DFT results

tetragonal AgZr2Sc2 (space group I4/mmm) by r²SCAN+D3(BJ) -> mean atomic volume 21.6 Å³ per atom
orthorhombic HgGeSe (space group Pmn21) by DFT (PBEsol) -> mean atomic volume 24.7 Å³ per atom
tetragonal GaAlCuLiSe4 (space group I-4) by r²SCANh -> mean atomic volume 22.1 Å³ per atom
orthorhombic W9V2Nb (space group Immm) by HSEsol -> mean atomic volume 15.2 Å³ per atom
tetragonal IrTiO4 (space group I41md) by DFT (PBEsol) -> mean atomic volume 10.5 Å³ per atom
hexagonal AlCoCu (space group P-62m) by DFT (PBEsol) -> mean atomic volume 11.8 Å³ per atom
GeC (space group P2/m) by PET-OMat-S (machine-learned potential) -> mean atomic volume 16.7 Å³ per atom
tetragonal Sc5SiSe4 (space group I4/m) by r2SCAN meta-GGA -> mean atomic volume 20.5 Å³ per atom
monoclinic Al2Li2SeS3 (space group C2) by DFT (PBEsol) -> mean atomic volume 20.5 Å³ per atom
CsRbAuP (space group Ama2) by DFT (PBEsol) -> mean atomic volume 31.9 Å³ per atom
triclinic Hg2CuBSe2S2 (space group P1) by DFT (PBEsol) -> mean atomic volume 20.3 Å³ per atom
tetragonal Al5Ni2PtCo2 (space group P4/mmm) by SevenNet-l3i5 (machine-learned potential) -> mean atomic volume 12.4 Å³ per atom
orthorhombic Zn3LaSi (space group Fmm2) by r²SCAN+SOC -> mean atomic volume 18.7 Å³ per atom
rhombohedral InSbO2 (space group R-3m) by SevenNet-0 (machine-learned potential) -> mean atomic volume 16.6 Å³ per atom
Zr4GaCo (space group I422) by TM -> mean atomic volume 18.9 Å³ per atom
tetragonal Ga3AlLi4Se8 (space group I-4m2) by HSE06 hybrid DFT -> mean atomic volume 23.1 Å³ per atom
hexagonal In3PdRh2Y3 (space group P-62m) by DFT (PBEsol) -> mean atomic volume 20.7 Å³ per atom
Hf2TiSiGe (space group Pmc21) by PET-OMat-S (machine-learned potential) -> mean atomic volume 17.7 Å³ per atom
monoclinic AlGa4AsSb4 (space group Cm) by r2SCAN meta-GGA -> mean atomic volume 27.8 Å³ per atom
orthorhombic Ni2La3N3SbP (space group Cmcm) by PET-OMat-S (machine-learned potential) -> mean atomic volume 17.2 Å³ per atom
RbLiTeCl6 (space group P312) by PET-OMat-S (machine-learned potential) -> mean atomic volume 32.4 Å³ per atom
monoclinic ordered In0.6Al0.4P (space group C2/m) by DFT (PBEsol) -> mean atomic volume 18.6 Å³ per atom
orthorhombic Zr2CaSrN4 (space group Imma) by HSE06 hybrid DFT -> mean atomic volume 13.8 Å³ per atom
hexagonal In3Pd2RuMg3 (space group P-62m) by SOGGA -> mean atomic volume 18.0 Å³ per atom
monoclinic Hg8CdMgS8Se2 (space group C2) by optPBE-vdW -> mean atomic volume 27.6 Å³ per atom
orthorhombic WBi2O6 (space group Aea2) by DFT (PBEsol) -> mean atomic volume 13.7 Å³ per atom; vs measured: WBi2O6 (Pca21): volume 13.53 Å³/atom (296 K, diffraction)
orthorhombic CoNb2Si2 (space group Immm) by r2SCAN meta-GGA -> mean atomic volume 14.0 Å³ per atom
tetragonal Ru3Ti5 (space group P4/mmm) by DFT (PBEsol) -> mean atomic volume 14.6 Å³ per atom
tetragonal Na2KAsO4 (space group I-42m) by r2SCAN meta-GGA -> mean atomic volume 14.9 Å³ per atom
monoclinic V2Se3 (space group P21/m) by r2SCAN meta-GGA -> mean atomic volume 18.4 Å³ per atom
tetragonal Co8VNbTi6 (space group I4/mmm) by PET-OMat-S (machine-learned potential) -> mean atomic volume 13.3 Å³ per atom
orthorhombic MgCa2S3 (space group Immm) by WC -> mean atomic volume 20.9 Å³ per atom